At the DFT-PBEsol level, Sr3SnS (space group Pm-3m) shows a K0 of 35 GPa.
At the v2-sregTM level, HfTi2Se6 (space group C2/m) shows a density of states within about 0.2 eV of the Fermi energy of 0.097 states/eV per atom.
According to DFT-PBEsol, Sc3RuIr2Al3 (space group P-62m) (uniaxial strain ε = -1.2% along [0001]) has a computed bandgap energy of 0.00 eV.
At the r2SCAN+SOC level, MgTi3Ru4 (space group R-3m) (+2% (0001) biaxial strain, out-of-plane dimension fixed) shows a density of states within about 0.2 eV of the Fermi energy of 0.663 states/eV per atom, a strain energy per atom of 15.54 meV atom⁻¹ and an average in-plane stress (tensile positive) of 8.207 GPa.
At the DFT (r2SCAN) level, LiYbAg2Sb2 (space group P-3m1) (+3% isotropic strain within the (0001) plane) shows a volume of 23.0 A^3/atom.
According to PBEsol0, FrCs3H4O4 (space group P1) (P1 ordering, 40% unlike pairs) (remark: doubtful: it includes the strain energy of another functional's geometry) has an E_rel (reference: P1 ordering, 50% unlike pairs) of -0.187 meV atom⁻¹.
According to DFT (r2SCAN), Ca4PS2Cl (space group I4/mmm) has a ΘD (elastic) of 438.1 K.
At the PBEsol+DMFT level, Co2AuSn (space group P4/mmm) (-2% isotropic strain within the (100) plane) shows a computed bandgap energy of 0.00 eV.
According to SevenNet-0 (machine-learned potential), Mg2Ta2Sc (space group I4/mmm) has a volume of 19.9 A^3/atom.
At the optB86b-vdW level, MnRuZnGa (space group F-43m) (↑↑↓↓) shows a magnetic moment per atom of 0.00 μ_B/atom.
According to HSE12, TiAg2Al (space group P4/mmm) (remark: without LO-TO splitting) has a top zone-centre optical mode of 234 cm-1.
Measurements on Sr2FeTaO6 (alloy, Pnma) find a band gap of 2.08 eV (nanostructure, diffuse reflectance). At the LAK level, Sr2FeTaO6 (space group P4/mmm) (+2% biaxial strain in the (001) plane) shows a computed bandgap energy of 0.00 eV.
At the DFT (r2SCAN) level, Pb2Ti4O9F2 (space group C2/m) (+1% isotropic strain within the (010) plane) shows an electron effective mass m* of 1.67 m₀.
At the DFT (LDA) level, LuCuO2 (space group R-3m) shows a computed lowest direct bandgap of 2.700 eV.
At the PET-MAD-S 1.6 (machine-learned potential) level, Mg3Hg2Te5 (space group I-4m2) (remark: without LO-TO splitting) shows a top zone-centre optical mode of 279 cm-1.
At the SCAN+rVV10 level, Pd2Au2Al (space group I4/mmm) shows a ΔHf of -0.58 eV/atom.